DFT results

When ordered Ge0.25Si0.75 (space group No. 31) (+1.5% biaxial strain in the (001) plane) is calculated with r²SCAN, the volume is 21.1 Å³ per atom.

We ran PET-OMat-S (machine-learned potential) on Be4TeO7 (space group No. 216) (at 6 GPa) and found that its volume is 9.1 Å³ per atom. In the lab, Be4TeO7 (F-43m) at ambient pressure shows a volume of 9.06 Å³/atom (diffraction).

We ran MACE-MPA-0 (machine-learned potential) on Al2Ni (space group No. 164) and found that its volume is 13.8 Å³ per atom.

We ran PBE+U on Mn3Cu3GaO8 (space group No. 12) and found that its volume is 13.6 Å³ per atom.

We ran MACE-MPA-0 (machine-learned potential) on MoSn (space group No. 186) and found that its volume is 22.0 Å³ per atom.

When silicon(IV) oxide (space group No. 20) (+1% uniaxial strain along [001]) is calculated with PBEsol, the volume is 15.4 Å³ per atom. In experiments on unstrained SiO2 (C2221), the volume is 15.08 Å³/atom (diffraction).

We ran MACE-MPA-0 (machine-learned potential) on Ba2ZrTiO6 (space group No. 225) and found that its volume is 14.2 Å³ per atom.

We ran PBEsol on spinel trihafnium tetranitride and found that its volume is 13.1 Å³ per atom. In the lab, Hf3N4 (I-43d) shows a volume of 10.75 Å³/atom (diffraction).